Simulation summary

[DFT (r2SCAN)] bismuth telluride, sheet: VBM depth below vacuum = 5.48 eV
[r2SCAN+D3(BJ)] Hg2SO4 (P2/c): direction-averaged hole mass mh (harmonic mean) = 0.512 m_0
[DFT (LDA)] Au₇Ag₅ (C2/m), palladium at the silver position (next to 5 Ag and 7 Au), 1 in 15 (remark: doubtful: it includes the strain energy of another functional's geometry): energy of substitution = -0.09 eV
[r2SCAN+D3(BJ)-ATM] Pd₄Ag₃ (I4/mmm), (101) face, 8.3 Å film: average DOS within approximately ±0.2 eV of the Fermi level = 0.789 states/eV per atom
[SG4] ordered In₀.₇₅Ga₀.₂₅As₀.₆₂₅Sb₀.₃₇₅ (Pm), tellurium at the antimony position (next to 1 Ga and 3 In), 1 in 6 (remark: doubtful: it includes the strain energy of another functional's geometry): energy of substitution = -0.16 eV
[DFT (r2SCAN)] Mg3Rh2Cu (P4/mmm): formation enthalpy = -0.39 eV per atom
[hybrid DFT (HSE06)] cesium potassium antimonide (Fm3̄m), selenium at the antimony position, 1 in 8 (remark: doubtful): energy of substitution = -0.34 eV
[optB88-vdW] YSb4Te7 (P-3m1), neutral H interstitial, 36-atom cell: average DOS within approximately ±0.4 eV of the Fermi level = 0.333 states/eV per atom
[r2SCAN+D3(BJ)] CdGa2O4 (Ama2), N substituting for O (site 1 of 3), 1 in 24: calculated max. energy gap near EF = 1.129 eV, calculated highest occupied to lowest unoccupied eigenvalue gap = 1.129 eV [experiment: undoped CdGa2O4 (Fd-3m): band gap = 3.5 eV (powder, diffuse reflectance)]
[hybrid DFT (HSE06)] Bi₃TaO₇ (C222₁), molybdenum at the tantalum position, 1 in 4 (remark: doubtful: differences from other cells or methods may come from unequal k-meshes, smearings or other settings): maximum local spin moment = 0.548 μ_B
[HSE12] Ag2In5 (I4/mmm), Cd substituting for In (site 2 of 3), 1 in 25: average DOS within approximately ±0.4 eV of the Fermi level = 0.342 states/eV per atom
[r2SCAN+SOC] LaPdSn (Pnma), (001) face, 4.0 Å film: work function φ = 2.69 eV
[hybrid DFT (HSE06)] ordered NaBr₀.₂I₀.₈ (I4/mmm), (110) face, 12.7 Å film: specific surface energy = 0.09 J m⁻²
[HSEsol] BaIrGe3 (I4mm), Si substituting for Ge (4-fold site), 1 in 15: average DOS within approximately ±0.4 eV of the Fermi level = 0.323 states/eV per atom
[MVS] Rb2KNb3O9 (P3m1): calculated E_gap = 3.26 eV
[DFT (r2SCAN)] ordered GaAs₀.₆Sb₀.₄ (I4̄m2), (100) face, 4.1 Å film: electron affinity = 3.88 eV
[r2SCAN+D3(BJ)] CaMgGe (P4/nmm), P substituting for Ge, 1 in 8: energy of substitution = -0.43 eV
[hybrid DFT (HSE06)] ordered AgTe₀.₅SSe₀.₅ (Cmc2₁), (010) face, 12.6 Å film: electron affinity = 4.03 eV
[MEAM (force field)] FeCoNi₃ (R3m), (112̄0) face, 6.1 Å film: specific surface energy = 2.08 J m⁻²
[hybrid DFT (HSE06)] MgHfZn (P4/nmm) (remark: doubtful: it includes the strain energy of another functional's geometry): formation enthalpy = -0.10 eV per atom
[DFT (r2SCAN)] Ca₂Zn₂Bi₃ (P1̄), neutral missing bismuth atom (next to 3 Ca and 4 Zn), 28-atom cell, from the pure elements: energy of formation = 1.75 eV
[DFT (r2SCAN)] NaLiPo (P4/nmm), neutral Na vacancy, 24-atom cell: mean outward displacement of first-shell atoms from the defect site = -0.026 Å, maximum host-atom displacement = 0.096 Å
[DFT (r2SCAN)] SrIn₆Ga₂ (P4/mmm): lattice constant a = 4.566 Å, unit cell dimension c = 11.04 Å
[HSE12] zinc selenide (C222): threshold energy for strong absorption (10 per micrometer) = 3.797 eV, optical reflectance for 589 nm light = 24.42 %, RI at 589 nm = 2.954, imaginary part of the refractive index at 589 nm = 0.013, RI at 193 nm = 2.601, imaginary part of the refractive index at 193 nm = 2.331 [experiment: ZnSe (F-43m): refractive index = 2.66 (wavelength given as 500-600 nm)]